DFT results

1. YTa2O6 [#31]: r2SCAN calculated density 7.83 g cm⁻³, formation energy ΔEcp relative to the most competing phases 127 meV/atom, cohesive energy of the solid 7.33 eV per atom, N(EF) 0.22 per eV per atom
2. Lu2RuZn [#38]: r2SCAN calculated density 10.56 g cm⁻³, formation energy ΔEcp relative to the most competing phases 117 meV/atom, cohesive energy of the solid 4.48 eV per atom, N(EF) 0.82 per eV per atom
3. cubic BaSnO3 [Pm-3m]: evGW0 calculated VBM–CBM gap 3.2 eV; vs experiment: band gap 2.99 eV (cubic perovskite, single crystal, 300 K, optical absorption)
4. sodium amide [#38]: HSE06 calculated VBM–CBM gap 3.5 eV
5. Sc3BeN [Pm-3m]: r2SCAN+rVV10 cell volume per atom 16 Å³ per atom
6. double perovskite Cs2NaBiBr6: r2SCAN+rVV10, averaged at 300 K direction-averaged hole mass 2.35 m_e
7. NbBr2Cl3 [#12]: r2SCAN+rVV10 calculated density 3.57 g cm⁻³, formation energy ΔEcp relative to the most competing phases 3 meV/atom, cohesive energy of the solid 3.63 eV per atom
8. nepheline (NaAlSiO4) [P63], no spin: r2SCAN+rVV10 calculated density 2.73 g cm⁻³, cohesive energy of the solid 6.01 eV per atom; vs experiment: NaAlSiO4 (nepheline, P63): density 2.623 g/cm³ (293 K)
9. RaPd2As [#129]: r2SCAN calculated density 8.39 g cm⁻³, formation energy ΔEcp relative to the most competing phases 43 meV/atom, cohesive energy of the solid 3.87 eV per atom, N(EF) 0.33 per eV per atom
10. BeGa2Se4 [#82]: r2SCAN calculated smallest valence-to-conduction band separation at the same k-point 2.34 eV
11. Y3Ru2Si3 [#63]: r2SCAN, from the Fermi surface average plasma frequency 2.25 eV
12. tetratin triphosphide [#166]: anisotropic Eliashberg theory in PBEsol superconducting critical temperature Tc (anisotropic Migdal–Eliashberg) 0.3 K